First-principles data

| Formula | Space group | System | experimental value | Theory | Remark | Result |
|---|---|---|---|---|---|---|
| MoSe2 | C2/m | at 1 GPa | - | DFT (LDA) | - | cell volume per atom 19.3 Å³/atom |
| Ca2CuFeO3Se | P4/nmm | - | - | DFT (PBEsol) | - | magnetization M 0.52 Bohr magnetons per atom |
| MgSc2Ir | P4/mmm | -0.5% biaxial strain in the (110) plane | - | DFT (PBEsol) | - | computed energy gap 0.00 eV |
| LaTlSe2 | R-3m | - | - | DFT (PBEsol) | - | lowest q = 0 optical phonon frequency ν_opt (minus sign if imaginary) 43.79 cm^-1; mean high-frequency relative permittivity 8.148; mean long-wavelength refractive index 2.854 |
| HfFe2 | Fd-3m | - | saturation moment per atom 1.12 μB (4.2 K, saturation magnetization) | r²SCAN+SOC | - | magnetization M 1.17 Bohr magnetons per atom |
| AuAg | P21/m | - | Ag0.5Au0.5 (alloy, Fm-3m): formation enthalpy -0.95 kcal/mol (solid solution) | DFT (PBEsol) | - | heat of formation -0.05 eV per atom |
| Ni2AuCuIn8 | P422 | - | - | DFT (PBEsol) | - | cell volume per atom 19.1 Å³/atom |
| B1 tantalum carbide | - | -0.8% uniaxial strain parallel to [110] | - | DFT (LDA) | - | average DOS within approximately ±0.2 eV of the Fermi level 0.312 states/eV per atom; ⟨vF⟩ 9.562 10⁵ m/s |
| Cr3Nb7 | C2/m | - | - | hybrid DFT (HSE06) | - | cell volume per atom 15.9 Å³/atom |
| L10 FeAu | - | - | - | hybrid DFT (HSE06) | doubtful: it includes the strain energy of another functional's geometry | heat of formation -0.05 eV per atom |
| CsMg3ZnPAs2 | Pmm2 | (010) plane strained biaxially by -1% | - | DFT (r2SCAN) | - | a 4.233 Å; lattice constant b 4.445 Å; c 10.58 Å; mass density 3.772 g/cc; ⟨dNN⟩ 2.719 Å; distance from zinc to the closest atom in its first coordination shell 2.475 Å |
| TlKS | Pnma | - | - | DFT (r2SCAN) | - | cell volume per atom 30.5 Å³/atom |
| TiCuAg | P6/mmm | - | - | EAM (force field) | - | bulk modulus B 113 GPa |
| In4Al3P5As2 | R3m | +3% uniaxial strain parallel to [11-20] | - | DFT (r2SCAN) | - | cell volume per atom 24.4 Å³/atom |
| 1:2 ordered perovskite barium cobalt niobate | - | - | - | PBEsol+DMFT | - | maximum dynamically screened moment of a d shell in the paramagnetic state 2.835 μ_B; largest unscreened (instantaneous) d-shell local moment 2.872 μ_B |
| TiSnTaS6 | R3 | +0.8% biaxial strain in the (0001) plane | - | optB88-vdW | - | average DOS within approximately ±0.2 eV of the Fermi level 0.209 states/eV per atom |
| arsenic trisulfide | P21/m | in the unit cell of Sb2S3 | - | r²SCAN+D3(BJ) | - | ⟨dNN⟩ 2.332 Å; ⟨d⟩ from the As site to its 5 NNs 2.570 Å |
| Pb3Ge5Se2Te6 | Cm | +1% uniaxial strain parallel to [100] | - | DFT (r2SCAN) | - | conduction-band effective mass 0.40 mₑ |
| chromium(II) oxide | P42/mmc | (001) plane strained biaxially by -0.8% | - | SCAN0 | - | maximum site-projected spin moment 3.498 μ_B |
| Au3Cu | Pmmn | (001) plane strained biaxially by -1.6% | unstrained Au3Cu (Pm-3m): volume 17.07 Å³/atom (diffraction) | EAM (force field) | - | cell volume per atom 15.1 Å³/atom |
| CMn2 | C2/m | spins 90° spiral | - | AM05 | - | average DOS within approximately ±0.4 eV of the Fermi level 1.096 states/eV per atom; maximum site-projected spin moment 1.265 μ_B |
| BaPdZn3 | Pm-3m | - | - | WC | - | cell volume per atom 22.9 Å³/atom |
| AlB4P4Sb | Imm2 | - | - | optB88-vdW | - | average DOS within approximately ±0.2 eV of the Fermi level 0.024 states/eV per atom |
| C11H20N2Te3 | P1 | - | - | M06-2X | - | computed Eg (direct) 4.293 eV |